{"formula": "Cr2NbWN4", "sg": "P3m1", "xc": "optB88-vdW", "mean density of states in a window of roughly ±0.2 eV centred on E_F [states/eV per atom]": 0.404}
{"formula": "orthorhombic tridymite (silicon dioxide)", "sg": "C222₁, #20", "case": "(010) in-plane biaxial strain of +1.6%", "experiment": "unstrained SiO2 (amorphous, fused silica glass): refractive index = 1.458 (at 589 nm); unstrained SiO2 (α-quartz, P3121): exciton binding energy = 0.6 eV (single crystal, approximate, absorption edge minus first exciton peak)", "xc": "HSE06+BSE", "binding energy of the first direct exciton [eV]": 1.395, "589 nm refractive index with excitonic contributions included": 1.526}
{"formula": "chalcopyrite cadmium tin arsenide", "case": "+1% [100] uniaxial strain", "xc": "DFT (PBEsol)", "volume per atom [Å³ per atom]": 28.1}
{"formula": "Tl2ZnF4", "sg": "I4/mmm", "case": "+1% biaxial strain in the (001) plane", "xc": "DFT (PBEsol)", "volume per atom [Å³ per atom]": 16.7}
{"formula": "Ti₂V₃Fe intermetallic", "sg": "R3̄m, #166", "xc": "TM", "mean density of states in a window of roughly ±0.2 eV centred on E_F [states/eV per atom]": 0.941}
{"formula": "Mo4Se3", "sg": "R-3m", "xc": "PET-OMAD-S (machine-learned potential)", "remark": "without LO-TO splitting", "ω_max(Γ) [cm^-1]": 292}
{"formula": "CS2", "sg": "Pbcn", "case": "at 2 GPa", "xc": "r²SCAN+D3(BJ)", "theoretical bandgap energy [eV]": 2.52}
{"formula": "MgS₃Si", "sg": "C2/c, #15", "xc": "r²SCAN+rVV10", "directional harmonic mean hole mass ⟨1/m_h*⟩⁻¹ [m0]": 1.117}
{"formula": "Cd3Zn5Te8", "sg": "R3m", "xc": "HSE06 hybrid DFT", "theoretical lowest direct band-gap energy E_dir [eV]": 1.669}
{"formula": "Sc5Si4", "sg": "C2/m", "xc": "r2SCAN meta-GGA", "mean density of states in a window of roughly ±0.2 eV centred on E_F [states/eV per atom]": 0.634, "G_H [GPa]": 66.58, "aggregate Young's modulus Y (VRH) [GPa]": 162.6, "VRH Poisson's ratio": 0.221, "longitudinal sound velocity v_l (polycrystalline) [km/s]": 7.492, "polycrystalline transverse sound velocity [km/s]": 4.482}
{"formula": "RbMnSb (rubidium manganese antimonide)", "sg": "P4/nmm, #129", "experiment": "ordered moment = 4.22 μB (for Mn, at 9.9 K, by neutron diffraction)", "xc": "r2SCAN meta-GGA", "remark": "not the ground state", "mean density of states in a window of roughly ±0.2 eV centred on E_F [states/eV per atom]": 0.266, "spin polarization P close to the Fermi level [%]": -74.10, "maximum spin magnetic moment on a single atom [μ_B]": 4.406}
{"formula": "AtLa₃O₄", "sg": "P4/mmm, #123", "xc": "DFT (PBEsol)", "median optical transition energy E_med [eV]": 6.711}
{"formula": "GeMn₃Te₄", "sg": "I4̄2m, #121", "xc": "HSE06 hybrid DFT", "remark": "not the ground state", "theoretical bandgap energy [eV]": 0.91}
{"formula": "SnNS3", "sg": "R-3", "case": "-3.6% uniaxial strain along [11-20]", "xc": "HSE06 hybrid DFT", "mean density of states in a window of roughly ±0.2 eV centred on E_F [states/eV per atom]": 0.148}
{"formula": "Nb₃AlN (niobium aluminum nitride)", "sg": "Cmcm, #63", "xc": "PET-MAD-S 1.6 (machine-learned potential)", "G_H [GPa]": 84.95, "aggregate Young's modulus Y (VRH) [GPa]": 221.1, "VRH Poisson's ratio": 0.302, "longitudinal sound velocity v_l (polycrystalline) [km/s]": 6.414, "polycrystalline transverse sound velocity [km/s]": 3.419, "elastic-constant Debye temperature T_D [K]": 465.2}
{"formula": "C₄H₂₀Cl₆Ir₂O₆", "sg": "P1̄, #2", "case": "(001) in-plane biaxial strain of -1.6%", "xc": "HSE06+D3(BJ)", "theoretical bandgap energy [eV]": 3.74}